Computed values

DFT (r2SCAN) run on In2Al2PSb3 (P-4m2) finished: formation energy per atom = -0.26 eV per atom
DFT (LDA) run on In3Al2P2As3 (R3m) finished: volume = 24.4 Å^3/atom
r2SCAN+D3(BJ) run on ZrMoS3Te (P3m1) finished: cell length a = 3.345 angstrom, lattice parameter c = 13.16 angstrom, crystal density = 5.352 g/cm3, mean NN distance = 2.550 angstrom
DFT (PBEsol) run on CsScBiH (P3m1) finished: B0 = 19 GPa
DFT (PBEsol) run on beryllium cadmium mercury telluride (BeCd2Hg3Te6) (P3m1) (remark: without LO-TO splitting) finished: highest-frequency Γ mode without LO–TO splitting = 456 cm-1
HSE06+D3(BJ) run on TiMoS2Te2 (P3m1) finished: computed minimum vertical band gap = 0.943 eV
MACE-MPA-0 (machine-learned potential) run on Ga6N2P3As (P3m1), +1% biaxial strain in the (0001) plane finished: elastic strain energy = 1.750 meV/atom, average in-plane stress (σxx + σyy)/2 (tensile > 0) = 1.529 GPa
DFT (r2SCAN) run on SnSiO4 (P-42_1m) (remark: without LO-TO splitting) finished: highest-frequency Γ mode without LO–TO splitting = 873 cm-1
DFT (PBEsol) run on Sc7InN8 (I4/mmm) finished: formation energy per atom = -1.77 eV per atom
PBEsol+SOC run on Co-Pd-Ag-In compound CoPdAg2In (P3m1), (0001) biaxial strain, ε∥ = +2.4%, ε⊥ = 0 finished: net spin moment = 0.40 μB/atom
r2SCAN+D3(BJ) run on zirconium tantalum tin sulfide (ZrTaSnS6) (P3m1), 2 GPa finished: ΔV/V = -4.863 %
MACE-MPA-0 (machine-learned potential) run on lanthanum ditelluride (Pmmn) finished: volume = 32.1 Å^3/atom [experimental value: LaTe2 (P4/nmm): volume 31.74 Å³/atom (diffraction)]
HSEsol+SOC run on V-In compound V3In (Pm-3n), 6 GPa finished: lowest optical phonon frequency at Γ (imaginary shown as negative) = -270.1 cm-1
DD-r2SCANH run on cesium magnesium titanium telluride (Cs2MgTiTe4) (I-42m) finished: computed bandgap energy = 2.78 eV
AM05+SOC run on lithium hafnium zirconium selenide (Li3HfZr2Se6) (P-31m) finished: near-Fermi-level density of states (DOS, window half-width ≈ 0.4 eV) = 0.402 states/eV per atom
DFT (PBEsol) run on Au2Ag (I4/mmm) finished: near-Fermi-level density of states (DOS, window half-width ≈ 0.2 eV) = 0.284 states/eV per atom, mean magnitude of the group velocity on the Fermi surface = 11.87 10⁵ m/s, Drude plasma energy ħω_p averaged over directions = 8.384 eV, free-carrier plasma energy in the ab plane = 8.213 eV, unscreened plasma frequency along c = 8.715 eV, ρ0λ averaged over transport directions = 9.050 10⁻¹⁶ Ω m²
PBEsol0 run on HfCl4 (I-42m) finished: computed minimum vertical band gap = 7.233 eV
r2SCAN+rVV10 run on Ta-Nb-Re compound Ta3NbRe2 (P4/mmm) finished: volume = 16.6 Å^3/atom
r2SCAN+rVV10 run on V-Mo-Co compound VMo2Co9 (P-3m1) finished: near-Fermi-level density of states (DOS, window half-width ≈ 0.4 eV) = 0.840 states/eV per atom, mixing enthalpy with respect to Pm-3m VCo3 and Pm-3m MoCo3 = 15.85 meV/atom
AM05 run on W-Fe compound W3Fe (Fm-3m) (remark: not the ground state) finished: net spin moment = 0.46 μB/atom
hybrid DFT (HSE06) run on Ti3Ir2ZnGaAl2 (Amm2) finished: formation energy per atom = -0.71 eV per atom
DFT (LDA) run on ZrRuBr6 (P31m) finished: computed minimum vertical band gap = 1.151 eV
DFT (PBEsol) run on tantalum tungsten nitride (Ta2WN3) (P-62c) finished: lowest optical phonon frequency at Γ (imaginary shown as negative) = 107.1 cm-1
r2SCAN+D4 run on cesium copper bismuth chloride (CsCu2BiCl6) (R-3), -3% axial strain in the [0001] direction finished: computed minimum vertical band gap = 2.316 eV